Simulation summary

PBEsol gives CsCl-type PdLi (Pm-3m) a lattice constant a of 2.955 Å, a density of 7.293 g/cm³ and a mean distance to the nearest neighbour of 2.559 Å. When it is measured, a = 2.986 Å (diffraction).

PBE predicts that trigonal CdZn2O3 (P3m1) has a lattice constant a of 3.373 Å, a lattice constant c of 16.70 Å, a density of 5.877 g/cm³, a mean distance to the nearest neighbour of 2.021 Å, a shortest distance from Cd to its first shell of neighbours of 2.168 Å and a longest distance from Cd to its first shell of neighbours of 2.228 Å.

PBE gives rhombohedral MgZnSiGeO6 (R3) (+1% uniaxial strain along [0001]) a lattice constant a of 4.905 Å, a lattice constant c of 14.04 Å, a density of 4.879 g/cm³, a mean distance to the nearest neighbour of 1.866 Å, a shortest distance from Ge to its first shell of neighbours of 1.881 Å and a longest distance from Ge to its first shell of neighbours of 1.971 Å.

rev-vdW-DF2 gives monoclinic MnPS3 (C2/m) (-4.5% uniaxial strain along [100]) a lattice constant a of 5.723 Å, a lattice constant b of 10.56 Å, a lattice constant c of 6.677 Å, a density of 3.116 g/cm³, a mean distance to the nearest neighbour of 2.132 Å and a shortest distance from P to its first shell of neighbours of 2.021 Å. In the lab, MnPS3 (monoclinic layered, C2/m) shows a = 6.077, b = 10.55, c = 6.805 Å (powder XRD, on the paper's own axes).

PBE predicts that triclinic LiCuMn2O4 (P-1) has a lattice constant a of 3.235 Å, a lattice constant b of 5.235 Å, a lattice constant c of 5.844 Å, a density of 4.229 g/cm³, a mean distance to the nearest neighbour of 1.846 Å and a shortest distance from Cu to its first shell of neighbours of 1.819 Å.

PBE predicts that rhombohedral Bi3AlO6 (R3) (+3% biaxial strain in the (0001) plane) has a lattice constant a of 6.000 Å, a lattice constant c of 14.47 Å, a density of 8.280 g/cm³, a mean distance to the nearest neighbour of 2.093 Å, a shortest distance from O to its first shell of neighbours of 1.974 Å and a longest distance from O to its first shell of neighbours of 2.033 Å.

PBE predicts that rhombohedral Mn4O3S3 (R32) has a lattice constant a of 5.496 Å, a lattice constant c of 15.15 Å, a density of 4.574 g/cm³, a mean distance to the nearest neighbour of 2.107 Å, a shortest distance from Mn to its first shell of neighbours of 2.027 Å and a longest distance from Mn to its first shell of neighbours of 2.237 Å.

PBE predicts that orthorhombic DyFeSi2 (Immm) has a lattice constant a of 4.007 Å, a lattice constant b of 8.556 Å and a lattice constant c of 15.33 Å.

PBE predicts that Pb5CdTe6 (C2/m) (+1.5% uniaxial strain along [010]) has a lattice constant a of 23.67 Å, a lattice constant b of 4.665 Å, a lattice constant c of 7.926 Å, a density of 7.688 g/cm³, a mean distance to the nearest neighbour of 3.197 Å and a shortest distance from Cd to its first shell of neighbours of 3.109 Å.

PBEsol predicts that Ir2NiCuAl4 (Cmmm) has a lattice constant a of 5.917 Å, a lattice constant b of 11.80 Å, a lattice constant c of 2.956 Å, a density of 9.889 g/cm³, a mean distance to the nearest neighbour of 2.531 Å and a shortest distance from Al to its first shell of neighbours of 2.504 Å.

PBE predicts that tetragonal Cu2PbTiO4 (I-4m2) (at 20 GPa) has a lattice constant a of 4.093 Å, a lattice constant c of 11.03 Å, a density of 8.017 g/cm³, a mean distance to the nearest neighbour of 2.029 Å, a shortest distance from O to its first shell of neighbours of 1.877 Å and a longest distance from O to its first shell of neighbours of 2.047 Å.

PBE predicts that Hf2Ta3WC6 (Cm) (-1% biaxial strain in the (001) plane) has a lattice constant a of 13.76 Å, a lattice constant b of 3.160 Å, a lattice constant c of 6.410 Å, a density of 14.14 g/cm³, a mean distance to the nearest neighbour of 2.218 Å and a shortest distance from Hf to its first shell of neighbours of 2.242 Å.

PBEsol predicts that HgZn3Te4 (Amm2) (-3% uniaxial strain along [010]) has a lattice constant a of 4.373 Å, a lattice constant b of 8.480 Å, a lattice constant c of 12.58 Å, a density of 6.458 g/cm³, a mean distance to the nearest neighbour of 2.638 Å and a shortest distance from Hg to its first shell of neighbours of 2.765 Å.

PBE+D3(BJ) gives rhombohedral ScBi2SbTe6 (R3m) a lattice constant a of 4.268 Å, a lattice constant c of 60.60 Å, a density of 7.034 g/cm³, a mean distance to the nearest neighbour of 3.010 Å, a shortest distance from Sb to its first shell of neighbours of 2.983 Å and a longest distance from Sb to its first shell of neighbours of 3.177 Å.

PBEsol gives spinel MgCr2O4 (-2.4% uniaxial strain along [111]) (remark: not the ground state) a lattice constant a of 8.303 Å, a density of 4.466 g/cm³, a mean distance to the nearest neighbour of 1.969 Å, a shortest distance from Mg to its first shell of neighbours of 1.951 Å, a longest distance from Mg to its first shell of neighbours of 1.972 Å and a mean transverse strain of 0.697 %. Experiment gives unstrained MgCr2O4 (H1_1 (spinel type), Fd-3m) a = 8.32 Å (diffraction). Experiment gives unstrained MgCr2O4 (magnesiochromite, Fd-3m) a density of 4.414 g/cm³.

r2SCAN predicts that Co2Ni3Si10 (Immm) (+3% uniaxial strain along [100]) has a lattice constant a of 3.883 Å, a lattice constant b of 5.253 Å, a lattice constant c of 18.88 Å, a density of 4.957 g/cm³, a mean distance to the nearest neighbour of 2.299 Å and a shortest distance from Co to its first shell of neighbours of 2.281 Å.